Within evGW@r²SCAN, BrCl2HRb4 (P2/m) (+0.5% uniaxial strain along [100]) is found to have a theoretical band gap Eg of 6.95 eV.

Br3INb2O2 (P1) was studied in HISS, where its theoretical band gap Eg equals 2.12 eV.

Within DFT-HSE06, F2LaS2Sb (Pmn21) is found to have a theoretical band gap Eg of 2.59 eV.

Within HSE06+D3(BJ), Br6VZr (P-31m) (at 4.5 GPa) is found to have a theoretical band gap Eg of 2.12 eV.

Within DFT (LDA), PtSnY (P63mc) is found to have a theoretical band gap Eg of 0.00 eV.

Within DFT-HSE06, CdS5Se3Zn7 (P3m1) (on the lattice of MgZn7S5Se3) is found to have a theoretical band gap Eg of 1.94 eV.

CaAuZn2Sn (I4mm) was studied in vdW-DF-C09 (remark: doubtful: it relaxed to a cell whose proportions differ from the given one's by over 8%), where its theoretical band gap Eg equals 0.00 eV.

AsLi2Na (R3m) was studied in M11, where its theoretical band gap Eg equals 4.65 eV.

CaLaPb6 (Fm-3m) was studied in DFT-HSE06, where its theoretical band gap Eg equals 0.00 eV.

Within HLE17, InS3 (P1) is found to have a theoretical band gap Eg of 1.53 eV.

Ga6Sr (P4/mmm) was studied in DFT-r2SCAN, where its theoretical band gap Eg equals 0.00 eV.

Within DFT-HSE06, CsPdO6Br (P312) is found to have a theoretical band gap Eg of 3.31 eV.

Cl2O2Sr2Zn (I4/mmm) was studied in HISS, where its theoretical band gap Eg equals 4.21 eV. Experimentally, it has a band gap of 3.66 eV (powder, 295 K, diffuse reflectance).

MgSe3Zn2 (P31m) was studied in DFT-HSE06, where its theoretical band gap Eg equals 2.70 eV.

Within HSE12s, Br2ClInSr (P21/m) is found to have a theoretical band gap Eg of 3.58 eV.

Within DFT (LDA), GeRuTi (P63/mmc) is found to have a theoretical band gap Eg of 0.00 eV.

H2SSn (Cm) (on the lattice of GeSH2) was studied in rVV10, where its theoretical band gap Eg equals 1.86 eV.

Within DFT-HSE06, Pt5Cd (C2/m) is found to have a theoretical band gap Eg of 0.00 eV.

BiCsLi4RbSb (Pmm2) (at 2 GPa) was studied in GW (G₀W₀@HSE06), where its theoretical band gap Eg equals 1.77 eV.

Br4O4TiZr (C2) was studied in HSE06+D3(BJ), where its theoretical band gap Eg equals 3.26 eV.

Within optB88-vdW, silver tantalate (AgTaO3) (R-3c) is found to have a theoretical band gap Eg of 1.91 eV.

dinickel germanide (Ni2Ge) (P63/mmc) was studied in PBEsol+DMFT, where its theoretical band gap Eg equals 0.00 eV.

Within N12, HfZrAsP (R3m) is found to have a theoretical band gap Eg of 0.00 eV.

Within HSEsol, Al2In3P2Sb3 (R3m) (on the lattice of In3Al2As2Sb3) is found to have a theoretical band gap Eg of 0.00 eV.

Al2Se5 (C2/m) (-1% uniaxial strain along [010]) was studied in DD-r²SCANH, where its theoretical band gap Eg equals 2.33 eV.

Within HISS, CaGeHIn (P3m1) is found to have a theoretical band gap Eg of 1.07 eV.

ilmenite-type lithium niobate (R-3) (-1% biaxial strain in the (11-20) plane) was studied in DFT-HSE06, where its theoretical band gap Eg equals 5.55 eV. In experiments on unstrained LiNbO3 (R3c), the band gap is 4.0 eV (approximate).

CdI6Sr2 (P-31m) (at 3 GPa) was studied in LAK, where its theoretical band gap Eg equals 2.74 eV.

Within DFT-HSE06, PbHg3SeTe3 (R3m) is found to have a theoretical band gap Eg of 0.25 eV.

Cs2K2OBr2 (I4/mmm) (on the lattice of Cs2K2OI2) was studied in DFT-HSE06, where its theoretical band gap Eg equals 2.43 eV.

Within DFT (LDA), NiTa2W (P4/mmm) is found to have a theoretical band gap Eg of 0.00 eV.

Within HSE12+SOC, TiW2 (Fd-3m) is found to have a theoretical band gap Eg of 0.00 eV.